When CaO8SrY4 (No. 216) (-2.4% isotropic strain within the (001) plane) is calculated with DFT-r2SCAN, the density is 4.539 g/cm³, the avg. NN distance rNN is 2.273 Å, the shortest Sr nearest-neighbour distance is 2.374 Å, the maximum first-shell Sr–neighbour separation r_max is 2.374 Å and the perpendicular strain ε⊥ along the (001) normal is 2.874 %.
When LuScTe2 (P-3m1) is calculated with DFT-PBEsol, the density is 7.806 g/cm³, the avg. NN distance rNN is 2.910 Å, the cell parameter a is 4.071 Å, the cell parameter along the c axis is 28.16 Å and the average Te-site bond length (6 nearest neighbors) is 2.938 Å.
When Zr4HfAlN6 (C2/m) is calculated with DFT-r2SCAN, the density is 7.045 g/cm³, the avg. NN distance rNN is 2.047 Å, the cell parameter a is 12.37 Å, the b-axis lattice constant is 3.260 Å, the cell parameter along the c axis is 8.049 Å and the conventional unit cell angle β is 108.1 degrees.
We ran DFT-r2SCAN on Ag3Na3NiO6Zn2 (No. 157) and found that its density is 5.668 g/cm³, its avg. NN distance rNN is 2.086 Å, its cell parameter a is 5.502 Å, its cell parameter along the c axis is 7.577 Å and its average Ag-site bond length (3 nearest neighbors) is 2.292 Å.
When NbSbZr2 (No. 123) is calculated with DFT-r2SCAN, the density is 7.804 g/cm³, the avg. NN distance rNN is 3.028 Å, the cell parameter a is 3.669 Å, the cell parameter along the c axis is 6.278 Å and the average Zr-site bond length (10 nearest neighbors) is 3.053 Å.
We ran HSE06+D3 on C2H9N4O4Sb (Cc) and found that its density is 2.371 g/cm³, its avg. NN distance rNN is 1.126 Å, its cell parameter a is 6.579 Å, its b-axis lattice constant is 7.011 Å, its cell parameter along the c axis is 16.80 Å and its conventional unit cell angle β is 96.56 degrees.
We ran DFT-r2SCAN on BiS2Sc3 (No. 71) and found that its density is 5.401 g/cm³, its avg. NN distance rNN is 2.642 Å, its cell parameter a is 3.850 Å, its b-axis lattice constant is 5.597 Å, its cell parameter along the c axis is 11.64 Å and its average S-site bond length (6 nearest neighbors) is 2.701 Å.
In experiments on CrN (fcc, Fm-3m), the density is 6.12 g/cm³. We ran DFT-r2SCAN on chromium nitride (No. 187) and found that its density is 6.856 g/cm³, its avg. NN distance rNN is 2.013 Å, its cell parameter a is 2.671 Å, its cell parameter along the c axis is 2.588 Å and its shortest Cr–X distance (X any atom) is 2.013 Å.
When WRe2S6 (P-6m2) is calculated with r2SCAN+D3(BJ), the density is 7.359 g/cm³, the avg. NN distance rNN is 2.392 Å, the cell parameter a is 3.233 Å, the cell parameter along the c axis is 18.66 Å and the average Re-site bond length (6 nearest neighbors) is 2.379 Å.
We ran DFT-PBEsol on C8MoSi3V4 (No. 156) and found that its density is 4.501 g/cm³, its avg. NN distance rNN is 1.910 Å, its cell parameter a is 3.106 Å, its cell parameter along the c axis is 21.20 Å and its average V-site bond length (4 nearest neighbors) is 1.936 Å.
Experiment gives Co2FeGe (Fm-3m) a = 5.738 Å. When full-Heusler Co2FeGe is calculated with DFT-r2SCAN, the density is 8.821 g/cm³, the avg. NN distance rNN is 2.470 Å, the cell parameter a is 5.703 Å and the average Ge-site bond length (8 nearest neighbors) is 2.470 Å.
When Ca2O6WZn (No. 225) is calculated with DFT-PBEsol, the density is 5.878 g/cm³, the avg. NN distance rNN is 2.089 Å, the cell parameter a is 7.833 Å and the average Ca-site bond length (12 nearest neighbors) is 2.770 Å.
When MoPd7Pt (No. 44) is calculated with DFT-r2SCAN, the density is 12.78 g/cm³, the avg. NN distance rNN is 2.696 Å, the cell parameter a is 3.925 Å, the b-axis lattice constant is 8.275 Å, the cell parameter along the c axis is 8.288 Å and the average Mo-site bond length (12 nearest neighbors) is 2.727 Å.
Experimentally, CuZr (amorphous) has a density of 7.404 g/cm³. We ran DFT-PBEsol on CrB-type CuZr and found that its density is 7.587 g/cm³, its avg. NN distance rNN is 2.617 Å, its cell parameter a is 3.193 Å, its b-axis lattice constant is 10.40 Å, its cell parameter along the c axis is 4.082 Å and its shortest Cu–X distance (X any atom) is 2.505 Å.
When HgMg4Se2Te3 (R3m) is calculated with DFT-HSE06, the density is 4.486 g/cm³, the avg. NN distance rNN is 2.697 Å, the cell parameter a is 4.445 Å, the cell parameter along the c axis is 54.42 Å and the average Mg-site bond length (4 nearest neighbors) is 2.716 Å.
We ran DFT-PBEsol on HgPbTe2 (P63mc) and found that its density is 6.919 g/cm³, its avg. NN distance rNN is 2.889 Å, its cell parameter a is 4.592 Å, its cell parameter along the c axis is 17.43 Å and its average Pb-site bond length (4 nearest neighbors) is 3.140 Å.
We ran DFT-HSE06 on Fr2KI3 (P-3m1) (P3m1 order with 33% unlike pairs) and found that its density is 4.223 g/cm³, its avg. NN distance rNN is 3.801 Å, its cell parameter a is 5.404 Å and its cell parameter along the c axis is 26.93 Å.
When OsV2 (No. 164) is calculated with DFT-PBEsol, the density is 12.28 g/cm³, the avg. NN distance rNN is 2.544 Å, the cell parameter a is 4.142 Å, the cell parameter along the c axis is 2.659 Å and the average Os-site bond length (14 nearest neighbors) is 2.747 Å.
When MnS2Se4Ta2 (No. 156) is calculated with r2SCAN+rVV10 (remark: doubtful: the cells may be in different spin or electronic states, so their differences needn't come from the stated change), the density is 6.763 g/cm³, the avg. NN distance rNN is 2.532 Å, the cell parameter a is 3.434 Å, the cell parameter along the c axis is 19.15 Å and the average Mn-site bond length (6 nearest neighbors) is 2.403 Å.
We ran DFT-PBEsol on Al5MnNi2 (No. 139) and found that its density is 4.923 g/cm³, its avg. NN distance rNN is 2.523 Å, its cell parameter a is 3.849 Å, its cell parameter along the c axis is 13.99 Å and its average Ni-site bond length (12 nearest neighbors) is 2.557 Å.
We ran DFT-PBEsol on Ag2MgS2Se2Si (No. 5) and found that its density is 4.479 g/cm³, its avg. NN distance rNN is 2.308 Å, its cell parameter a is 12.78 Å, its b-axis lattice constant is 5.609 Å, its cell parameter along the c axis is 5.628 Å and its conventional unit cell angle β is 115.7 degrees.
We ran DFT-r2SCAN on In11Ta5 (No. 99) and found that its density is 10.98 g/cm³, its avg. NN distance rNN is 2.955 Å, its cell parameter a is 4.178 Å, its cell parameter along the c axis is 18.79 Å and its average Ta-site bond length (12 nearest neighbors) is 3.069 Å.
We ran DFT-r2SCAN on Cu9Hg2Ge (P4/mmm) and found that its density is 10.89 g/cm³, its avg. NN distance rNN is 2.616 Å, its cell parameter a is 3.793 Å, its cell parameter along the c axis is 11.09 Å and its average Hg-site bond length (12 nearest neighbors) is 2.693 Å.
When MoNi2Si4Zr (No. 99) is calculated with DFT-r2SCAN, the density is 6.164 g/cm³, the avg. NN distance rNN is 2.435 Å, the cell parameter a is 3.568 Å, the cell parameter along the c axis is 8.823 Å and the average Mo-site bond length (12 nearest neighbors) is 2.723 Å.